Calculations on a neutral missing C atom in ordered Cs0.5Rb0.5C (Pnma) (supercell of 32 atoms) with DFT-r2SCAN yield a mean outward relaxation of the nearest neighbours around the defect of -0.610 Å and a maximum host-atom displacement of 0.625 Å.
Calculations on Ag incorporated on the Ru sublattice in Ta3Ru intermetallic (Fm-3m) (1-in-8 replacement) with r²SCAN+rVV10 (remark: doubtful) yield a substitution energy E_sub of 2.63 eV.
With DFT-HSE06, we obtain for BaI2O6 (C2/c) a formation energy of -1.03 eV/atom. When BaI2O6 (C2/c) is measured, the formation enthalpy is -1027 kJ/mol (compiled standard thermochemical table).
With DFT-r2SCAN, we obtain for the neutral H interstitial in VMoPt14 intermetallic (P4/mmm) (supercell of 32 atoms) a maximum host-atom displacement of 0.053 Å.